[PBE] Ge3S2Te in P-3m1: K0 = 58 GPa
[PBE+D3(BJ)] ordered AlSe0.75S0.25 in Pm: crystal density = 3.293 g/cm3, mean nearest-neighbour distance = 2.401 Å, a-axis length = 6.379 Å, length of lattice vector b = 3.688 Å, unit cell dimension c = 8.351 Å, β (conventional cell) = 104.7 degrees
[PBEsol] Ca2LaCP in P4mm: cell volume per atom = 25 Å³/atom
[rSCAN] ferroelectric orthorhombic HfO2, +2% uniaxial strain along [100] (remark: doubtful): electron effective mass = 1.62 m_0
[HSE06@PBE] HfSiC2 in P63mc: calculated band gap = 1.9 eV
[SevenNet-l3i5 (machine-learned potential)] Cs2PbSnI6 in P4/m, at 2 GPa: cell volume per atom = 45 Å³/atom
[HSE06@PBE] ZnSnPbBr6 in P312, at 8 GPa: calculated direct gap Eg,dir = 1.329 eV
[PW91] CuNi2O4 in Fd-3m, +1.6% biaxial strain in the (001) plane (remark: doubtful): DOS near EF (about ±0.4 eV) = 0.547 states/eV per atom
[PET-OMat-S (machine-learned potential)] TiMoN2 in P3m1: cell volume per atom = 10 Å³/atom
[r²SCAN+D3(BJ)-ATM+SOC] Bi2Te3 in R-3m, -1.6% biaxial strain in the (0001) plane: cell volume per atom = 35 Å³/atom; vs measured: unstrained Bi2Te3 (R-3m): volume = 33.87 Å³/atom (diffraction)
[PBE] RuFe2Pd in P4/mmm, at 4 GPa (remark: doubtful): DOS near EF (about ±0.4 eV) = 1.254 states/eV per atom, largest atomic spin magnetic moment = 2.781 μB
[r2SCAN] TiZrO4 in P-4m2: calculated direct gap Eg,dir = 2.850 eV; vs measured: TiZrO4 (alloy, Pbcn): band gap = 3.65 eV (diffuse reflectance at room temperature)